InZrCl₄F in C2/m, monoclinic by HSE06 → calculated lowest direct bandgap 3.72 eV
LiHg₂TaF₈ in P-1, triclinic by HSE06 → calculated lowest direct bandgap 4.82 eV, calculated band gap with SOC 4.68 eV, D_calc 5.42 g/cc, formation energy ΔE_cp relative to the most competing phases 13 meV atom⁻¹
BaTeO₃ (barium tellurite) in R3m, rhombohedral by HSE06 → calculated lowest direct bandgap 2.22 eV [experimental value: BaTeO3 (P21/m): smallest direct gap 3.8 eV (powder, diffuse reflectance)]
InAl₂N₃ in Cmc2₁, orthorhombic by HSE06 → calculated lowest direct bandgap 3.54 eV
TlInCl₂ in Pmma, orthorhombic by HSE06 → calculated lowest direct bandgap 1.70 eV
Pb₅Bi₂S₈ in P-3m1, trigonal by HSE06 → calculated lowest direct bandgap 0.93 eV
NaZn₄N₃ in R-3m, rhombohedral by HSE06 → calculated lowest direct bandgap 0.66 eV
GaSeBr in P21/c by HSE06 → calculated lowest direct bandgap 3.38 eV